Simulation summary

[DFT-PBE] CuMgO₂ in No. 38: V/N = 11.2 A^3/atom
[MACE-MPA-0 (machine-learned potential)] CaO₆Ru₂Ti in No. 155: V/N = 11.1 A^3/atom
[DFT-r2SCAN] Al₂Zn in No. 164, -3% biaxial strain in the (0001) plane (remark: doubtful: the k-mesh, or the interpolation on it, may be too coarse): V/N = 15.0 A^3/atom
[PBE+D3(BJ)-ATM] Ag₃Li in No. 194, +1% biaxial strain in the (0001) plane: V/N = 16.4 A^3/atom
[DFT-PBE] cubic O₃SrTi in No. 221: V/N = 12.2 A^3/atom; vs expt.: volume 11.91 Å³/atom (diffraction)
[MACE-MPA-0 (machine-learned potential)] Ni₂Pt in No. 164: V/N = 12.9 A^3/atom
[PET-OMat-S (machine-learned potential)] CuPt-ordered AsGa₂P, +2.4% uniaxial strain along [0001]: V/N = 22.7 A^3/atom
[DFT-PBEsol] Ag₃Hg₃P₂ in No. 47: V/N = 25.6 A^3/atom
[SCAN] CSi₃Sn₂ in No. 156, +1.5% biaxial strain in the (0001) plane: V/N = 21.4 A^3/atom
[PET-OMat-S (machine-learned potential)] VNbO4 in Cmmm, at 8 GPa: V/N = 11.2 A^3/atom
[PBE+D3(BJ)] Ga₃InSSe₃ in No. 156, +1.2% biaxial strain in the (0001) plane: V/N = 25.4 A^3/atom
[DFT (LDA)] PbS₂Sn in No. 166, +1.5% biaxial strain in the (11-20) plane: V/N = 24.2 A^3/atom